We ran HSE06@PBE on beta-Si3N4 [P63/m] (+0.75% uniaxial strain along [0001]) and found that its computed Eg^dir is 5.853 eV. In experiments on unstrained Si3N4 (cubic spinel, Fd-3m), the band gap is 4.8 eV (powder, soft X-ray absorption and emission spectroscopy).

We ran PBE on tetragonal LuNiCuAs [I41/amd] and found that its formation energy from the elements is -0.6 eV/atom.